compound & symmetry & theory & remark & result & experiment \\
\hline
beta-gallium(II) sulfide & P6$_3$/mmc, hexagonal & RPBE & it relaxed far from the starting structure & lattice constant a 3.676 Å; lattice constant c 19.245 Å & a = 3.586 Å (GaS type) \\
rocksalt barium sulfide & - & revPBE & - & lattice constant a 6.490 Å & a = 6.39 Å (rock salt) \\
Ag$_2$GeIn$_2$Se$_6$ & Cc, monoclinic & r2SCAN & - & lattice constant a 12.874 Å; lattice constant b 7.593 Å; lattice constant c 12.825 Å; cell angle β 109.46 degrees & a = 12.692, b = 7.492, c = 12.644 Å (on the paper's own axes) \\
skutterudite EuRu$_4$Sb$_{12}$ & - & revPBE+D3 & - & lattice constant a 9.229 Å & a = 9.288 Å (single crystal, 296 K, single-crystal X-ray diffraction) \\
monoclinic hafnium oxide & P2$_1$/c, monoclinic & optB86b-vdW & - & lattice constant a 5.108 Å; lattice constant b 5.206 Å; lattice constant c 5.276 Å; cell angle β 99.34 degrees & a = 5.117, b = 5.175, c = 5.291 Å (on the paper's own axes) \\
rocksalt barium oxide & Fm$\bar{3}$m, cubic & BEEF-vdW & - & lattice constant a 5.603 Å & a = 5.536 Å (rock salt, powder, 300 K) \\
CuAl2-type dimanganese boride & - & HSEsol & - & lattice constant a 5.325 Å; lattice constant c 4.607 Å & a = 5.15, c = 4.21 Å (CuAl2 type (C16)) \\
SSeZr & P3m1, trigonal & RPBE & it relaxed far from the starting structure & lattice constant a 3.778 Å; lattice constant c 7.947 Å & - \\
CaZnOS & P63mc & RPBE & - & lattice constant a 3.819 Å; lattice constant c 11.677 Å & a = 3.757 Å (hexagonal) \\
Cd2SiO4 & Fddd & PBEsol & - & lattice constant a 6.004 Å; lattice constant b 9.826 Å; lattice constant c 11.820 Å & a = 6.011 Å (single crystal, single-crystal X-ray diffraction, on the paper's own axes) \\
strontium thiogallate (SrGa$_2$S$_4$) & Fddd, orthorhombic & rVV10 & - & lattice constant a 12.379 Å; lattice constant b 20.745 Å; lattice constant c 20.955 Å & a = 12.222, b = 20.501, c = 20.843 Å (orthorhombic layered, single crystal, 293 K, Fddd setting, single-crystal XRD, on the paper's own axes) \\
KTiO(AsO4) & Pna21 & r2SCAN+D4 & - & lattice constant a 13.098 Å; lattice constant b 6.565 Å; lattice constant c 10.748 Å & a = 13.103, b = 6.558, c = 10.746 Å (293 K, diffraction, on the paper's own axes) \\